Simulation summary

[PBEsol] WMoCSi (P3m1), +1% biaxial strain in the (0001) plane: cell length a = 2.991 Å, c-axis lattice parameter = 6.466 Å, theoretical density = 10.60 g/cm^3, average nearest-neighbor distance = 2.285 Å, shortest bond length from Mo to its first coordination sphere = 2.220 Å, longest Mo–X distance (X = first-shell neighbor) = 2.220 Å
[PBE] GaAl2InO6 (Cm), -1% biaxial strain in the (001) plane: cell length a = 12.13 Å, lattice parameter b = 3.024 Å, c-axis lattice parameter = 6.107 Å, theoretical density = 5.135 g/cm^3, average nearest-neighbor distance = 1.889 Å, shortest bond length from Al to its first coordination sphere = 1.784 Å
[PBEsol] NbZrO4 (P-4m2), +1.2% biaxial strain in the (001) plane: cell length a = 3.601 Å, c-axis lattice parameter = 5.030 Å, theoretical density = 6.316 g/cm^3, average nearest-neighbor distance = 2.070 Å, shortest bond length from Zr to its first coordination sphere = 2.086 Å, longest Zr–X distance (X = first-shell neighbor) = 2.086 Å
[PBE] Ti3Pt3GeSi2 (P-6): cell length a = 6.500 Å, c-axis lattice parameter = 3.769 Å, theoretical density = 10.33 g/cm^3, average nearest-neighbor distance = 2.519 Å, shortest bond length from Ge to its first coordination sphere = 2.506 Å, longest Ge–X distance (X = first-shell neighbor) = 2.737 Å
[PBE] Ti3MoSi3Ge (Pm), +3% biaxial strain in the (001) plane: cell length a = 5.168 Å, lattice parameter b = 3.739 Å, c-axis lattice parameter = 6.885 Å, theoretical density = 5.324 g/cm^3, average nearest-neighbor distance = 2.535 Å, shortest bond length from Mo to its first coordination sphere = 2.587 Å
[r2SCAN] NaSn2As2 (R-3m), +1.5% biaxial strain in the (0001) plane: cell length a = 4.088 Å, c-axis lattice parameter = 27.40 Å, theoretical density = 5.154 g/cm^3, average nearest-neighbor distance = 2.788 Å, shortest bond length from Sn to its first coordination sphere = 2.711 Å, longest Sn–X distance (X = first-shell neighbor) = 2.711 Å [experimental value: unstrained NaSn2As2 (R-3m): a = 4.006, c = 27.581 Å (diffraction)]
[PBEsol] paraelectric LiTaO3, at 4 GPa: cell length a = 5.142 Å, c-axis lattice parameter = 13.57 Å, theoretical density = 7.566 g/cm^3, average nearest-neighbor distance = 1.936 Å, shortest bond length from Li to its first coordination sphere = 1.927 Å, longest Li–X distance (X = first-shell neighbor) = 1.927 Å [experimental value: LiTaO3 (trigonal, R-3c) at ambient pressure: a = 5.22, c = 13.763 Å; LiTaO3 (trigonal, R3c) at ambient pressure: density 7.45 g/cm³ (single crystal, 298 K)]
[PBE+U] LiSrVO4 (Cmcm): cell length a = 6.334 Å, lattice parameter b = 9.432 Å, c-axis lattice parameter = 6.919 Å
[PBEsol] Bi2TaSbO8 (Cm), +0.75% biaxial strain in the (010) plane: cell length a = 15.08 Å, lattice parameter b = 3.927 Å, c-axis lattice parameter = 5.578 Å, theoretical density = 8.531 g/cm^3, average nearest-neighbor distance = 2.021 Å, shortest bond length from O to its first coordination sphere = 1.887 Å
[PBE+D3(BJ)] Hf2SSe2Te (P3m1), at 1.5 GPa: cell length a = 3.679 Å, c-axis lattice parameter = 12.08 Å, theoretical density = 7.911 g/cm^3, average nearest-neighbor distance = 2.647 Å, shortest bond length from Hf to its first coordination sphere = 2.541 Å, longest Hf–X distance (X = first-shell neighbor) = 2.863 Å
[PBE] Ni6GeSi (P4/mmm), -1% biaxial strain in the (001) plane: cell length a = 3.506 Å, c-axis lattice parameter = 7.157 Å, theoretical density = 8.548 g/cm^3, average nearest-neighbor distance = 2.472 Å, shortest bond length from Ni to its first coordination sphere = 2.470 Å, longest Ni–X distance (X = first-shell neighbor) = 2.540 Å
[PBEsol] pyrophanite (MnTiO3) (R-3): cell length a = 5.089 Å, c-axis lattice parameter = 14.14 Å, theoretical density = 4.739 g/cm^3, average nearest-neighbor distance = 1.925 Å, shortest bond length from Mn to its first coordination sphere = 2.065 Å, longest Mn–X distance (X = first-shell neighbor) = 2.213 Å [experimental value: a = 5.136, c = 14.279 Å (ilmenite, ceramic, 300 K, hexagonal setting, powder XRD), density 4.54 g/cm³ (298 K)]
[PBE] Zr4Cr2C3N3 (P4mm), spins ferromagnetic: cell length a = 3.223 Å, c-axis lattice parameter = 13.43 Å, theoretical density = 6.507 g/cm^3, average nearest-neighbor distance = 2.129 Å
[PBE] hexagonal close-packed Ir, +3% biaxial strain in the (11-20) plane: cell length a = 2.798 Å, c-axis lattice parameter = 4.579 Å, theoretical density = 21.08 g/cm^3, average nearest-neighbor distance = 2.698 Å, shortest bond length from Ir to its first coordination sphere = 2.698 Å, longest Ir–X distance (X = first-shell neighbor) = 2.805 Å [experimental value: unstrained Ir (fcc, Fm-3m): density 22.42 g/cm³ (293 K)]
[PBE] ScInSi2O7 (C2), +2% uniaxial strain along [010]: cell length a = 6.624 Å, lattice parameter b = 8.846 Å, c-axis lattice parameter = 4.714 Å, theoretical density = 4.050 g/cm^3, average nearest-neighbor distance = 1.733 Å, shortest bond length from Si to its first coordination sphere = 1.625 Å
[PBEsol] stannite Cu2ZnSnSe4, -1% uniaxial strain along [001]: cell length a = 5.688 Å, c-axis lattice parameter = 11.22 Å, theoretical density = 5.739 g/cm^3, average nearest-neighbor distance = 2.420 Å, shortest bond length from Se to its first coordination sphere = 2.385 Å, longest Se–X distance (X = first-shell neighbor) = 2.590 Å [experimental value: unstrained Cu2ZnSnSe4 (stannite, I-42m): density 5.67 g/cm³ (298 K); unstrained Cu2ZnSnSe4 (I-42m): a = 5.692 Å (polycrystal, powder X-ray diffraction)]